Calculated properties

r2SCAN+rVV10 predicts that Cs$_2$AgRhCl$_6$ (Fm$\bar{3}$m) has a volume of 25.7 Å³/atom. r2SCAN predicts that GaSi2As (R3m) has a static dielectric constant of 12.5. HSE06 predicts that Tl2SeBr4Cl2 (I4/mmm) has a calculated least direct gap of 2.70 eV and a calculated band gap with spin-orbit coupling of 2.36 eV. r2SCAN+rVV10 predicts that Ti$_6$C$_3$O$_4$ (C2/m) has a spin polarisation of the current, negative for the minority spin of 0.0 %, a root-mean-square Fermi velocity of 4.85 10⁵ m/s, a lowest plasma frequency of any direction of 2.20 eV, a resistivity times mean free path of 13.6 10⁻¹⁶ Ω m², a resistivity times mean free path, along the best axis of 9.0 10⁻¹⁶ Ω m² and a resistivity times mean free path, along the worst axis of 43.4 10⁻¹⁶ Ω m². HSE06 gives half-Heusler YPtSb a calculated band gap of 0.87 eV. Measurements on it find a band gap of 0.16 eV (high-temperature resistivity). HSE06 gives ZnWN$_2$ (P6$_3$/mmc) a volume of 9.9 Å³/atom. r2SCAN+rVV10, averaged at 300 K gives alpha-PdCl$_2$ a mean hole mass of 2.31 mₑ. r2SCAN+rVV10 gives SrNi2Sb2 (I4/mmm) a density of 7.11 g/cm³, an energy above competing phases of 11 meV/atom, a cohesive energy of 4.04 eV/atom and a states at Fermi level of 0.46 per eV per atom.